| compound | space group | case | lab value | theory | remark | highest-frequency Γ mode without LO–TO splitting [cm-1] |
|---|---|---|---|---|---|---|
| Pb2HfTiO6 | P4/mmm | - | - | MACE-MPA-0 (machine-learned potential) | without LO-TO splitting | 753 |
| ordered Mg0.5Zn0.5O | P3m1 | pressure: 15 GPa | - | PBE | without LO-TO splitting | 612 |
| LaGa2BO6 | R32 | - | - | MACE-MPA-0 (machine-learned potential) | without LO-TO splitting | 917 |
| GeBiSbTe4 | P2 | - | - | SevenNet-l3i5 (machine-learned potential) | without LO-TO splitting | 156 |
| cubic K3Bi | - | -1% strain applied along the [110] axis | - | r2SCAN | without LO-TO splitting | 114 |
| ordered PbS0.5Se0.25Te0.25 | R3m | - | - | MACE-MPA-0 (machine-learned potential) | without LO-TO splitting | 238 |
| MgScSe2I | I-4m2 | - | - | r2SCAN | without LO-TO splitting | 292 |
| Si | - | - | highest zone-centre phonon 520.2 cm⁻¹ (diamond, single crystal, 298 K, Raman scattering) | PBEsol | without LO-TO splitting | 509 |
| ordered Sr0.5Ca0.5RuO3 | I-42m | - | - | SevenNet-l3i5 (machine-learned potential) | without LO-TO splitting | 561 |
| 2H-Ge | - | -0.8% equibiaxial strain in (10-10) | unstrained Ge (4-layer polytype, P63/mmc): highest zone-centre phonon 299 cm⁻¹ (powder, Raman) | optB86b-vdW | doubtful: the k-mesh, or the interpolation on it, may be too coarse; without LO-TO splitting | 282 |
| Li2SbNbO6 | P4/m | - | - | SevenNet-l3i5 (machine-learned potential) | without LO-TO splitting | 812 |
| YScInN3 | P3m1 | +1.6% equibiaxial strain in (10-10) | - | PBEsol | without LO-TO splitting | 574 |